{"formula": "MgB2ZrO6", "sg": "R-3", "case": "-0.75% biaxial strain in the (0001) plane", "xc": "PBE", "atomic volume [Å³/atom]": 10}
{"formula": "Li8HfO6", "sg": "R-3, No. 148", "xc": "MACE-MPA-0 (machine-learned potential)", "atomic volume [Å³/atom]": 9}
{"formula": "Al2Ti", "sg": "Immm, No. 71", "xc": "MACE-MPA-0 (machine-learned potential)", "remark": "doubtful: it relaxed to a cell whose proportions differ from the given one's by over 8%", "atomic volume [Å³/atom]": 16, "experimental value": "Al2Ti (Cmmm): volume 16.09 Å³/atom (diffraction)"}
{"formula": "CdMgSSe", "sg": "P3m1, No. 156", "case": "+1.5% uniaxial strain along [1-100]", "xc": "LDA", "atomic volume [Å³/atom]": 25}
{"formula": "In3Al2P4Sb", "sg": "Cm", "xc": "r2SCAN", "atomic volume [Å³/atom]": 25}
{"formula": "Pb2TiNbO6", "sg": "P4/mmm, No. 123", "xc": "PBEsol", "atomic volume [Å³/atom]": 13}
{"formula": "ordered Hf0.25Zr0.75C", "sg": "Pm-3m, No. 221", "case": "-1.2% biaxial strain in the (110) plane", "xc": "PBEsol", "atomic volume [Å³/atom]": 12}
{"formula": "zinc-blende CdS", "sg": "F-43m, No. 216", "xc": "PET-OMAD-S (machine-learned potential)", "atomic volume [Å³/atom]": 25, "experimental value": "volume 24.81 Å³/atom (diffraction)"}
{"formula": "Pb5S2Se2Te", "sg": "I-4m2, No. 119", "case": "at 0.5 GPa", "xc": "PBE", "atomic volume [Å³/atom]": 36}
{"formula": "AuAg3In2", "sg": "P-6m2, No. 187", "xc": "PBEsol", "atomic volume [Å³/atom]": 19}
{"formula": "ordered Sc0.8In0.2N", "sg": "R-3m, No. 166", "case": "-0.75% uniaxial strain along [11-20]", "xc": "PBEsol", "atomic volume [Å³/atom]": 11}
{"formula": "HfGe2Si3N8", "sg": "C2, No. 5", "xc": "PBEsol", "atomic volume [Å³/atom]": 11}
{"formula": "Ga4PN3", "sg": "P-43m, No. 215", "case": "at 10 GPa", "xc": "SevenNet-l3i5+D3(BJ) (machine-learned potential)", "atomic volume [Å³/atom]": 12}
{"formula": "AgZr2", "sg": "I4/mmm, No. 139", "xc": "MEAM (force field)", "atomic volume [Å³/atom]": 21, "experimental value": "volume 21.08 Å³/atom (diffraction)"}
{"formula": "Mg", "sg": "Fm-3m", "xc": "PBEsol", "atomic volume [Å³/atom]": 23, "experimental value": "Mg (P63/mmc): volume 23.79 Å³/atom (diffraction)"}
{"formula": "vacancy-ordered double perovskite Cs2SnBr6", "xc": "PBEsol", "atomic volume [Å³/atom]": 35}
{"formula": "FeSi-type RuSi", "sg": "P2_13, No. 198", "xc": "PBE", "atomic volume [Å³/atom]": 13}
{"formula": "Ge4Si5C5", "sg": "Cm, No. 8", "case": "-1.2% uniaxial strain along [100]", "xc": "PET-OMat-S (machine-learned potential)", "atomic volume [Å³/atom]": 14}
{"formula": "fluorite-type CoSi2", "sg": "Fm-3m, No. 225", "xc": "r2SCAN", "atomic volume [Å³/atom]": 13, "experimental value": "volume 12.87 Å³/atom (diffraction)"}
{"formula": "AgCu2AuSn2", "sg": "I4mm, No. 107", "xc": "PET-OMat-S (machine-learned potential)", "atomic volume [Å³/atom]": 19}
{"formula": "YGa5N6", "sg": "P2/m, No. 10", "xc": "PBEsol", "atomic volume [Å³/atom]": 10}
{"formula": "ScInAl2O6", "sg": "R3, No. 146", "case": "+2% biaxial strain in the (11-20) plane", "xc": "MACE-MPA-0 (machine-learned potential)", "atomic volume [Å³/atom]": 11}
{"formula": "Hf3N4", "sg": "I-43d", "xc": "PET-MAD-S 1.6+D3(BJ) (machine-learned potential)", "atomic volume [Å³/atom]": 15}
{"formula": "In3As2Sb", "sg": "Cm, No. 8", "xc": "r2SCAN", "atomic volume [Å³/atom]": 31}
{"formula": "BaCuNiAs2", "sg": "I-4m2, No. 119", "xc": "PBE", "atomic volume [Å³/atom]": 21}
{"formula": "GaAlO3", "sg": "R3m, No. 160", "xc": "PET-MAD-S 1.6+D3(BJ) (machine-learned potential)", "atomic volume [Å³/atom]": 10}
{"formula": "Au2PbP2", "sg": "Cmcm", "case": "-1.5% biaxial strain in the (010) plane", "xc": "PBE", "atomic volume [Å³/atom]": 21, "experimental value": "unstrained Au2PbP2 (Cmcm): volume 20.64 Å³/atom (diffraction)"}
{"formula": "normal spinel Mg2TiO4", "xc": "PBE+U", "atomic volume [Å³/atom]": 11}
{"formula": "Ru2CoPdSi8", "sg": "R3m, No. 160", "case": "at 9 GPa", "xc": "PBEsol", "atomic volume [Å³/atom]": 14}
{"formula": "orthorhombic MgSiN2", "sg": "Pna21", "xc": "PET-OMat-S (machine-learned potential)", "atomic volume [Å³/atom]": 11}
{"formula": "Si4C3Ge", "sg": "Pmm2, No. 25", "case": "at 2 GPa", "xc": "rev-vdW-DF2", "atomic volume [Å³/atom]": 13}
{"formula": "ordered InAs0.5Sb0.5", "sg": "P4mm, No. 99", "case": "started as Pmm2", "xc": "r2SCAN", "atomic volume [Å³/atom]": 27}